Calculated properties

HSE06 predicts that FeAsS (P21/c) has a computed bandgap of 1.31 eV. When it is measured, the band gap is 0.78 eV.
r2SCAN gives Mn3Te (P-1) (remark: the magnetic order is undecided) a site magnetic moment (max.) of 3.87 Bohr magnetons, a J_s of 0.00 T and an absolute spin polarisation at the Fermi level of 0.00 %.
r2SCAN+rVV10 predicts that In7Se2S7 (P-3m1) has a cell volume per atom of 25.7 Å³/atom.
rev-vdW-DF2 predicts that YBi2Te4 (R-3m) has a cell volume per atom of 34.5 Å³/atom.
r2SCAN gives K3NiH4Br (P4/nmm) a magnetization M of 0.00 Bohr magnetons per atom.
the Boltzmann equation for a metal (r2SCAN, scaled by Ziman's formula, with PBEsol's spin-orbit correction) predicts that TaTc (Pm-3m) (spin-orbit: if heavy) has a ρ_ph(77 K) from Ziman's formula (r2SCAN, with any SOC correction) of 0.48 μΩ-cm.
r2SCAN+rVV10 predicts that the (101) facet of zinc monoarsenide (ZnAs) (Pbca) has a surface energy per unit area of 0.76 J m-2.
r2SCAN0 gives sodium holmium fluoride (NaHoF4) (I41/a) a heat of formation of -4.12 eV atom⁻¹. Measurements on NaHoF4 (alloy, P-6) find a formation enthalpy of -2308 kJ/mol (298 K, oxide melt solution calorimetry).
r2SCAN predicts that Ti7N6 (R-3) has a cell volume per atom of 10.2 Å³/atom.
Boltzmann equation in PET-MAD, on a structure that the potential relaxed and DFT didn't gives LaY3Rh4Te4 (P-43m) (temperature: 300) a MLIP-BTE fraction of phonon thermal conductivity arising from intermode tunneling at 300 K of 8.37 %, a 4ph share of the total scattering rate of heat-carrying phonons at 300 K (phonon BTE with an ML potential) of 7.2 %, a mean free path above which phonons carry half of the heat at 300 K (Boltzmann transport, machine-learned potential) of 16.8 nm, a lattice contribution to the a-axis thermal conductivity at 300 K (MLFF + BTE) of 3.02 W/mK, a b-axis lattice thermal conductivity at 300 K (machine-learned interatomic potential, phonon BTE) of 3.02 W/mK and a lattice thermal conductivity κ_L in the c direction at 300 K from the phonon BTE with a machine learning interatomic potential of 3.02 W/mK.
r2SCAN+rVV10 gives ZnNb4S8 (F-43m) a magnetization M of 0.00 Bohr magnetons per atom.
HSE06 predicts that CuZn2AlTe4 (I-4) has a computed bandgap of 2.04 eV.
r2SCAN, of the electrons alone, at long wavelengths predicts that TiSi5O12 (C2) has a double refraction of 0.045 and an optical refractive index of 1.608.
r2SCAN+rVV10 gives silicon monotelluride (SiTe) (Cmc21) a heat of formation of -0.02 eV atom⁻¹.
r2SCAN+D4 predicts that Bi2Ge4Se7 (R-3m) has a heat of formation of -0.27 eV atom⁻¹.
r2SCAN gives GaAl3O6 (R3) an ε_∞ (r2SCAN) of 3.28.